{"compound": "MgHg2Hf3Ti3Ag3", "space_group": "Cmm2, No. 35", "method": "PET-OMat-S (machine-learned potential)", "V/N [Å³/atom]": 19.5}
{"compound": "MoP", "space_group": "P63/mmc, No. 194", "expt.": "MoP (WC-type hexagonal, P-6m2): bulk modulus = 213 GPa (powder, 300 K, high-pressure synchrotron XRD)", "method": "HSE", "compression modulus [GPa]": 246}
{"compound": "Cd2Hg3Te5", "space_group": "R3m", "method": "PET-MAD-S 1.6+D3(BJ) (machine-learned potential)", "remark": "without LO-TO splitting", "highest optical phonon frequency at Γ [1/cm]": 156}
{"compound": "C20H20F6O4PS12", "space_group": "P-1", "system": "-1.5% uniaxial strain along [010]", "method": "rVV10", "electronic density of states near the Fermi level (within about 0.4 eV) [states/eV per atom]": 0.067}
{"compound": "ordered Na0.75Li0.25O", "space_group": "Amm2, No. 38", "method": "LDA", "remark": "doubtful: it includes the strain energy of another functional's geometry", "E_form [eV atom⁻¹]": -1.26}
{"compound": "K3NaAg2SbBi", "space_group": "Pm, No. 6", "system": "52% unlike-species pairs, Pm ordering", "method": "HSE", "remark": "doubtful: a label or description may not fit the structure that was computed", "energy difference ΔE with respect to the Pm arrangement having 48% dissimilar-atom pairs [meV per atom]": 1.746}
{"compound": "Hf2ZrVN4", "space_group": "Pmmm, No. 47", "system": "at p = 3 GPa", "method": "GGA-PBEsol", "remark": "doubtful: the run may have ended in a false, metastable or unconverged electronic or spin state", "total magnetic moment per atom [Bohr magnetons per atom]": 0.00}
{"compound": "RhPdP", "space_group": "P4/nmm, No. 129", "method": "GGA-PBEsol", "lowest optical-branch frequency at the BZ center (negative for an imaginary mode) [1/cm]": 32.15}
{"compound": "Hf4FeIr3", "space_group": "I4/mmm", "method": "SevenNet-0 (machine-learned potential)", "E_form [eV atom⁻¹]": -0.79}
{"compound": "InGa2TeSe2", "space_group": "P3m1, No. 156", "method": "r²SCAN+D3(BJ)", "calculated band-gap energy [eV]": 0.54}
{"compound": "MoPd5", "space_group": "Cmmm, No. 65", "method": "GGA-PBEsol", "remark": "without LO-TO splitting", "highest optical phonon frequency at Γ [1/cm]": 225}
{"compound": "W3CrB4", "space_group": "Imm2", "system": "+1.5% uniaxial strain along [100]", "method": "r²SCAN", "electronic density of states near the Fermi level (within about 0.2 eV) [states/eV per atom]": 0.408, "E(ε) − E(0) [meV per atom]": 3.105, "σ (uniaxial, tension positive) [GPa]": 6.599}